compound & space group & system & experimental value & functional & atomic volume [Å^3/atom] \\
\hline
CdPbSe$_2$ & No. 12 & - & - & GGA-PBEsol & 25 \\
33R-SiC & R3m & +1.5% biaxial strain in the (0001) plane & unstrained SiC (P3m1): volume = 10.35 Å³/atom (diffraction) & GGA-PBEsol & 11 \\
MgCd$_3$Te$_2$SSe & No. 6 & - & - & r2SCAN meta-GGA & 30 \\
Ra$_2$TeF$_2$ & No. 139 & - & - & HSE06 hybrid DFT & 29 \\